crystal & space group & case & measured & functional & remark & result \\
\hline
Fe5Co3PdNi & P4mm & - & - & SevenNet-l3i5 (machine-learned potential) & - & lowest zone-center optical phonon frequency (negative if imaginary) 71.56 cm^-1 \\
Al4Ni2Co & R-3m, #166 & Cu_Ni defect, 1 out of 8 & - & SevenNet-l3i5 (machine-learned potential) & - & substitution energy E_sub 0.99 eV \\
AlPSe3 & R3, #146 & - & - & HSE06+D3(BJ) & - & calculated band gap 1.11 eV \\
Ga2In3As4Sb & R3m, #160 & (11-20) slab, 6.4 Å thick film & - & HISS & - & calculated smallest direct gap 1.216 eV \\
GeSi5 & Amm2, #38 & Ga_Ge defect, 1 out of 12 & - & r2SCAN meta-GGA & - & substitution energy E_sub 0.34 eV \\
Mo6W5Ta & Immm, #71 & (001) slab, 20.1 Å thick film & - & r2SCAN+SOC & doubtful: it includes the strain energy of another functional's geometry & specific surface energy 3.29 J/m^2 \\
Cu2AuTi & Fm-3m, #225 & - & - & r2SCAN meta-GGA & doubtful: the cell and its end members may not have kept one structure & energy relative to the composition-weighted average of AuCu and TiCu in their P4/mmm forms -150.8 meV per atom \\
FeMg3O4 & Pm-3m, #221 & - & - & r2SCAN meta-GGA & - & V/N 9.4 Å³ per atom \\
Pt7Ag6 & R-3m & neutral Ag-on-Pt antisite (6-fold site), 52-atom cell & - & r2SCAN+SOC & - & mean density of states in a window of roughly ±0.4 eV centred on E_F 0.513 states/eV per atom \\
InGaSb2 & Pmc21 & - & Ga0.5In0.5Sb (alloy, F-43m): band gap = 0.43 eV & r2SCAN meta-GGA & doubtful: the gap is so narrow that the bands may be crossed or inverted & calculated band gap 0.07 eV \\
Au4HfSc & P4/mmm, #123 & (110) slab, 7.5 Å thick film & - & DFT (PBEsol) & - & electron work function 4.47 eV \\
SnNi2Pu2 & P4/mbm, #127 & (100) slab, 10.6 Å thick film & - & DFT (PBEsol) & not the ground state & electron work function 3.02 eV \\
Al9Ni2TiPt3 & R3, #146 & - & - & DFT-LDA & - & V/N 15.3 Å³ per atom \\
SrKBr3 & R-3, #148 & neutral V_Br defect, supercell size: 30 atoms, reference: pure elements & - & r2SCAN meta-GGA & - & formation enthalpy 4.50 eV \\
Bi3Mg3Ga2 & Fmmm, #69 & - & - & HSE06 hybrid DFT & doubtful: it includes the strain energy of another functional's geometry & energy relative to the composition-weighted average of GaBi3 and GaMg3 in their Pm-3m forms -60.37 meV per atom \\
ζ-Ti4N3 & - & (11-20) slab, 5.9 Å thick film & - & MACE-MPA-0 (machine-learned potential) & - & specific surface energy 2.44 J/m^2 \\
TaTiSi & P4/mbm & - & - & MACE-MPA-0 (machine-learned potential) & - & shear modulus (VRH average) 96.28 GPa; Young's modulus E in the Hill approximation 245.0 GPa; elastic tensor component C11 315.1 GPa; elastic tensor component C12 144.3 GPa; elastic tensor component C13 119.0 GPa; elastic tensor component C33 240.2 GPa \\
strontium molybdate & Cmcm, #63 & (100) slab, 3.8 Å thick film & - & HSE12 & - & calculated smallest direct gap 6.528 eV \\
lithium orthotantalate & I-43m, #217 & neutral V_O defect (next to 3 Li and 3 Ta), 32-atom supercell & undoped Li3TaO4 (alloy, Fm-3m): band gap = 4.65 eV & HSE06 hybrid DFT & - & calculated widest gap in the density of states around E_F 2.731 eV; calculated energy gap between occupied and unoccupied states 2.702 eV \\
AgCaSb & Pnma, #62 & (010) slab, 4.6 Å thick film & - & PET-MAD-S 1.6 (machine-learned potential) & - & specific surface energy 0.83 J/m^2 \\
Ru3Ta & P63/mmc, #194 & (0001) slab, 4.3 Å thick film & - & DFT (PBEsol) & - & mean density of states in a window of roughly ±0.2 eV centred on E_F 1.212 states/eV per atom \\
VMnB6 & Cm, #8 & - & - & MACE-MPA-0 (machine-learned potential) & - & heat of formation -0.37 eV per atom \\
RbH2SeI & Pmma, #51 & - & - & r2SCAN meta-GGA & - & unit-cell parameter a 10.14 Å; b-axis lattice constant 5.325 Å; c-axis length 6.253 Å \\
BaNb4O6 & P4/mmm & Pb substituting for Nb (5-fold site), 6.25% Pb & - & r2SCAN-L & - & mean density of states in a window of roughly ±0.4 eV centred on E_F 0.239 states/eV per atom \\
Pt3RuLa2As4 & P-4m2, #115 & neutral V_La defect, supercell size: 30 atoms, reference: pure elements & - & r2SCAN+SOC & doubtful: it includes the strain energy of another functional's geometry & formation enthalpy 4.47 eV \\
WTi5Ge2Si2 & Cmmm, #65 & (010) slab, 6.5 Å thick film & - & r2SCAN+SOC & - & electron work function 3.89 eV \\
SrBiAs & Cmcm & neutral Sr vacancy, 30-atom cell & - & r2SCAN+rVV10 & doubtful & mean density of states in a window of roughly ±0.4 eV centred on E_F 0.366 states/eV per atom \\
Al3Fe4Si & P4/mmm, #123 & - & - & PET-OMat-S (machine-learned potential) & without LO-TO splitting & ω_max(Γ) 364 cm^-1 \\
Co3PtNi2 & C2/m & (110) surface, 9.7 Å film & - & r2SCAN meta-GGA & - & magnetization M 1.29 μB per atom \\
Zn2PbMnO6 & R3 & - & - & HLE16 & doubtful & directionally averaged hole effective mass (harmonic mean) 3.986 m_0 \\
Cr2SrBa2O8 & R3m, #160 & neutral V_Cr defect (site 2 of 2), supercell size: 26 atoms, reference: pure elements & - & DFT (PBEsol) & - & formation enthalpy 11.54 eV \\
Al6CoLa & P4/mmm, #123 & Ge_Al defect (5-fold site), 1 out of 24 & - & HSE06 hybrid DFT & doubtful: it includes the strain energy of another functional's geometry & substitution energy E_sub -0.66 eV \\